DFT results

We ran WC on Cr3Ge (space group Pm-3m) and found that its density of states within about 0.2 eV of the Fermi level is 1.397 states/eV per atom and its mean Fermi velocity is 2.349 10⁵ m/s.

When WMoSe2Te2 (space group P-6m2) is calculated with PBE+D3(BJ), the theoretical smallest direct gap is 0.542 eV.

When HfGeO4 (space group Pmmn) is calculated with MACE-MPA-0 (machine-learned potential) (remark: doubtful: it relaxed to a cell whose proportions differ from the given one's by over 8%), the volume is 11.2 Å³/atom. When HfGeO4 (I41/a) is measured, the volume is 10.34 Å³/atom (diffraction).

We ran r²SCAN on cadmium indium telluride (space group P1) and found that its energy relative to the I-4 order is 12.44 meV/atom.

When an ultrathin sheet of tungsten ditelluride (ε_biax = +1% in plane) is calculated with PET-OMAD-S (machine-learned potential) (remark: without LO-TO splitting), the highest zone-center phonon is 241 cm-1.

When CaAl2Si2 (space group P-3m1) (+1% biaxial strain in the (0001) plane) is calculated with r²SCAN, the lowest optical phonon at the zone centre (negative if imaginary) is 123.1 cm⁻¹.

When Al2InN5Y2 (space group R3m) is calculated with B3LYP, the theoretical band gap is 2.13 eV.

We ran PBE+D3 on CsCuO2 (space group Cmcm) and found that its theoretical smallest direct gap is 1.344 eV.

When CPbTi2 MAX phase (+1.5% isotropic strain within the (0001) plane) is calculated with GGA-PBE, the density of states within about 0.2 eV of the Fermi level is 0.561 states/eV per atom.

When Cr2ZrTiN4 (space group Pmm2) (+0.5% uniaxial strain along [010]) is calculated with GGA-PBE, the theoretical band gap is 0.00 eV.

We ran TASK on Ga8SSe7 (space group P3m1) and found that its hole mass (harmonic mean over directions) is 0.369 m_e.

We ran PET-MAD-S 1.6 (machine-learned potential) on Au2CuSn3 (space group P63/mcm) (+3% biaxial strain in the (0001) plane, other dimensions held) and found that its energy relative to the unstrained cell is 18.29 meV/atom and its mean in-plane stress, positive in tension is 4.158 GPa.

We ran GGA-PBEsol on InAlO3 (space group R3c) (+1% biaxial strain in the (11-20) plane) and found that its volume is 10.4 Å³/atom.

When Rb5AuSe3 (space group P-62m) is calculated with GGA-PBE, the electron effective mass is 0.25 m_e.

When strontium nitride bromide (space group R-3m) is calculated with CHGNet 0.3.0 (machine-learned potential), the volume is 25.0 Å³/atom. When it is measured, the volume is 24.37 Å³/atom (diffraction).

When tungsten is calculated with SevenNet-0 (machine-learned potential), the volume is 16.2 Å³/atom. In the lab, it shows a volume of 15.85 Å³/atom (298 K, diffraction).

When Sr2TiMnO6 (space group P4/mmm) (-0.8% biaxial strain in the (001) plane) is calculated with GGA-PBEsol (remark: not the ground state), the largest spin moment on one atom is 2.558 μB, the energy relative to the unstrained cell is 1.868 meV/atom and the mean in-plane stress, positive in tension is -3.213 GPa.

When mercuric fluoride (space group Fm-3m) is calculated with r²SCAN, the shear modulus (Hill average) is 19.75 GPa, the Young's modulus (Hill average) is 55.74 GPa, the elastic constant C11 is 156.4 GPa, the elastic constant C12 is 79.00 GPa and the elastic constant C44 is 12.14 GPa.

When tungsten mononitride (space group P63mc) is calculated with revPBE (remark: doubtful: it includes the strain energy of another functional's geometry), the formation energy is -0.02 eV/atom. When WN (phase not stated) is measured, the formation enthalpy is -24 kJ/mol.

When orthorhombic tridymite (SiO2) (space group C2221) (+0.75% biaxial strain in the (001) plane) is calculated with Vashishta (force field), the energy relative to the unstrained cell is 0.331 meV/atom and the mean in-plane stress, positive in tension is 0.489 GPa.

When Ge2NbZr (space group Immm) is calculated with GGA-PBEsol, the density is 7.809 g/cm³, the mean distance to the nearest neighbour is 2.676 Å, the lattice constant a is 3.772 Å, the lattice constant b is 4.859 Å, the lattice constant c is 7.644 Å and the mean distance from the Nb site to its 10 nearest neighbours is 2.918 Å.

We ran r²SCAN on BaPO3 (space group P21/c) and found that its hole mass (harmonic mean over directions) is 3.026 m_e.

When AgClInP (space group P-6m2) (at 6 gigapascals) is calculated with SCAN, the density of states within about 0.2 eV of the Fermi level is 0.410 states/eV per atom and the mean Fermi velocity is 5.924 10⁵ m/s.

When lithium aluminum disulfide (space group R-3m) is calculated with PET-OMat-S (machine-learned potential), the formation energy is -1.23 eV/atom.